Simulation summary

hybrid DFT (HSE06) predicts that tetragonal YInSbAsO8 (space group I-4m2) has a calculated band gap of 3.48 eV.
r2SCAN-L predicts that ThSi2-type YSi2 (space group I41/amd) ((001) in-plane biaxial strain of +1%) has a volume of 19.2 Å³ per atom. When unstrained YSi2 (P6/mmm) is measured, the volume is 17.71 Å³/atom (diffraction).
DFT (r2SCAN) predicts that orthorhombic ordered MgNi2As0.5P1.5 (space group Amm2) (under +5.4% shear between [100] and [001]) (remark: without LO-TO splitting) has a highest zone-center phonon of 479 cm⁻¹.
DFT (PBEsol) gives hexagonal ordered MoGe0.25Sn0.75 (space group P-6m2) a formation energy of 0.21 eV per atom.
optB88-vdW gives hexagonal Ti6HfAl (space group P-6m2) a formation energy of -0.09 eV per atom.
evGW0@r2SCAN predicts that rhombohedral BiInS3 (space group R-3) has a calculated band gap of 1.91 eV. Experiment gives BiInS3 (Pnma) a band gap of 1.3 eV (film, 500 nm, optical absorption).
DFT (r2SCAN) gives rhombohedral NaRuF6 (space group R-3) a formation energy of -2.33 eV per atom.
vdW-DF2 predicts that CdZn4Se5 (space group R3m) (-1.5% biaxial strain in the (0001) plane) has a calculated band gap of 0.32 eV. Experimentally, Cd0.2Zn0.8Se (alloy, zincblende, F-43m) has a band gap of 2.37 eV (film, 300 K, spectroscopic ellipsometry).
r2SCAN+SOC predicts that orthorhombic ordered Al0.6Ga0.2In0.2N (space group Imm2) (remark: doubtful: it includes the strain energy of another functional's geometry) has a formation energy of -0.75 eV per atom.
SCAN+rVV10 gives rhombohedral Ga2SnI6 (space group R3) (remark: doubtful) an electron effective mass of 0.84 electron masses.
RS-DDH predicts that monoclinic Na2Li2ZrO4 (space group C2/m) has a calculated band gap of 6.42 eV.
SG4 gives monoclinic NaGaSe2S (space group Cm) a calculated band gap of 0.00 eV.
DFT (r2SCAN) predicts that Pb4S2SeTe (space group I-4m2) has an electron effective mass of 0.17 electron masses.
rev-vdW-DF2 predicts that tetragonal Mg2Y6Ga3Si (space group I4mm) ((001) in-plane biaxial strain of -2.4%) has a calculated band gap of 0.00 eV.
DFT (r2SCAN) gives Pt5Au (space group P4/mmm) a lattice constant a of 2.810 Å, a lattice constant c of 11.89 Å, a density of 20.74 g/cm³ and a mean distance to the nearest neighbour of 2.778 Å.
BEEF-vdW predicts that triclinic MnAl2S2Se2 (space group P1) has a formation energy of -0.93 eV per atom.
DFT (PBEsol) predicts that trigonal TiV2CN2 (space group P3m1) (lattice parameters set to TiW2CN2 values) (remark: without LO-TO splitting) has a highest zone-center phonon of 567 cm⁻¹.
LAK predicts that tetragonal Pt2CuIn (space group I4/mmm) has a volume of 16.2 Å³ per atom.
DFT (PBEsol) gives trigonal Hf2CoZnGe2 (space group P3m1) a lowest optical phonon at the zone centre (negative if imaginary) of 116.5 cm⁻¹, a resistivity from phonons at 300 K (in the basal plane) of 93.28 μΩ cm, a resistivity from phonons at 300 K (along c) of 145.9 μΩ cm, an electron-phonon coupling constant λ of 0.601 and an electrons' mean free path at 300 K of 1.936 nm.
DFT (r2SCAN) predicts that rhombohedral CdGa4Sb4S (space group R3m) has a volume of 28.2 Å³ per atom.
PET-OMat-S (machine-learned potential) predicts that Be2Zn5S5Te2 (space group R3m) has a lowest optical phonon at the zone centre (negative if imaginary) of 25.23 cm⁻¹.
SCAN+rVV10 gives orthorhombic Hg7Cu (space group Fmmm) (remark: doubtful: it includes the strain energy of another functional's geometry) a formation energy of 0.13 eV per atom.
DFT (r2SCAN) gives tetragonal Ta4GaSi (space group I422) (lattice parameters set to Zr4GaSi values) (remark: doubtful) a phonon-limited resistivity at 300 K of 122.4 μΩ cm.
r2SCAN+rVV10 predicts that trigonal ordered WNbS0.5Se3.5 (space group P3m1) has a density of states within about 0.4 eV of the Fermi level of 0.387 states/eV per atom.